Calculated properties

## AuInBi (P63mc)
MS-B86bl results
volume: 26.4 Å³/atom

## Sn2PtWS3Se5 (Pm)
rVV10 results
volume: 24.1 Å³/atom

## ordered GaP0.25As0.5Sb0.25 (I-4), -1% uniaxial deformation along [110]
GFN1-xTB (tight binding) results
volume: 24.6 Å³/atom

## rock salt hafnium nitride (Fm-3m)
HSE06 results
volume: 11.6 Å³/atom
experimental value: volume = 11.53 Å³/atom (diffraction)